Computed values

MoTiIrAl6 (space group P2), at 7.5 GPa by CHGNet 0.3.0 (machine-learned potential) => mean atomic volume 14.4 Å^3/atom
tetragonal MgO₃Ti (space group P4mm, #99), at 10 GPa by PET-OMAD-S (machine-learned potential) => mean atomic volume 10.9 Å^3/atom [experiment: MgO3Ti (R-3) at ambient pressure: volume 10.25 Å³/atom (diffraction)]
monoclinic O₄SiSn (space group P2, #3) by rigid-ion Morse (force field) => mean atomic volume 16.0 Å^3/atom
orthorhombic CoFe₂Ni (space group Pmmm, #47), uniaxial [010] strain of -1% by EAM (force field) => mean atomic volume 11.4 Å^3/atom
trigonal La₅O₉Y (space group P3m1, #156) by GGA-PBEsol => mean atomic volume 15.5 Å^3/atom
tetragonal Co₄MnNi₃ (space group P4̄m2, #115), ε_biax = +0.8% in the (100) plane by GGA-PBEsol => mean atomic volume 10.6 Å^3/atom
orthorhombic O₈Ti₃Zr (space group C222, #21), ε_biax = +3% in the (010) plane by GFN1-xTB (tight binding) => mean atomic volume 11.0 Å^3/atom
AuBe5-type ZrNi5 (space group F-43m), -1.2% biaxial strain in the (111) plane by SevenNet-l3i5 (machine-learned potential) => mean atomic volume 12.4 Å^3/atom
orthorhombic HfO₆Sr₂Ti (space group Pmm2, #25), ε_biax = -1.5% in the (001) plane by MACE-MPA-0 (machine-learned potential) => mean atomic volume 13.2 Å^3/atom
tetragonal Se₄VZr (space group P4/mmm, #123) by GGA-PBEsol => mean atomic volume 21.1 Å^3/atom
monoclinic Co₃TaTi₂ (space group Cm, #8), uniaxial [001] strain of -0.8% by GGA-PBEsol => mean atomic volume 13.1 Å^3/atom
orthorhombic CuOSeSr (space group Cmcm, #63) by GGA-PBE => mean atomic volume 21.2 Å^3/atom
HgBa2CuO4 (space group P4/mmm) by MACE-MPA-0 (machine-learned potential) => mean atomic volume 19.0 Å^3/atom
Cd3Ga2O6 (space group R3m) by GGA-PBEsol => mean atomic volume 13.2 Å^3/atom
tetragonal Cl₂Cs₂F₄W (space group P4/mmm, #123) by PET-MAD-S 1.6 (machine-learned potential) (remark: doubtful: it relaxed to a cell whose proportions differ from the given one's by over 8%) => mean atomic volume 22.7 Å^3/atom
monoclinic PtTe₄Ti (space group P2/m, #10), at 4 GPa by DFT-LDA => mean atomic volume 23.7 Å^3/atom